Simulation summary

MnNiCl6 [P-31m]
functional: MS2
largest spin moment on one atom: 2.809 μB

monoclinic ZnMnF4 [C2/c]
functional: hybrid DFT (HSE06)
largest spin moment on one atom: 4.436 μB
energy relative to the P-1 structure: 53.22 meV/atom

PbMoF6 [P312]
functional: PBEsol+SOC
largest spin moment on one atom: 1.653 μB
largest orbital moment on one atom, in size: 0.237 μB

CoPtF6 [R-3]
functional: vdW-DF-C09
largest spin moment on one atom: 2.633 μB

orthorhombic MoGeO4 [Pmmm]
functional: hybrid DFT (HSE06)
largest spin moment on one atom: 1.202 μB

orthorhombic CrTiHf2N4 [Pmm2], -1.6% biaxial strain in the (100) plane
functional: hybrid DFT (HSE06)
largest spin moment on one atom: 2.831 μB

cubic Co4P6N12S [I-43m]
functional: DFT-LDA
remark: not the ground state
largest spin moment on one atom: 2.482 μB

rhombohedral Mn2HgMgTe4 [R3m]
functional: HLE17
remark: not the ground state
largest spin moment on one atom: 4.536 μB

Hf2VS6 [R-3], at 3 GPa
functional: AM05+SOC
largest spin moment on one atom: 1.018 μB
largest orbital moment on one atom, in size: 0.011 μB

rhombohedral OsSrF6 [R-3m]
functional: hybrid DFT (HSE06)
largest spin moment on one atom: 1.238 μB

tetragonal NiNd2O4 [I4/mmm]
functional: hybrid DFT (HSE06)
largest spin moment on one atom: 2.753 μB
lab value: NiNd2O4 (low-temperature tetragonal (LTT) Ruddlesden-Popper, P42/ncm): ordered moment 3.2 μB (powder, for Nd, 1.5 K, earlier experiment)

wolframite-type MoMnO4, -1.5% biaxial strain in the (001) plane
functional: PBEsol+U
largest spin moment on one atom: 4.449 μB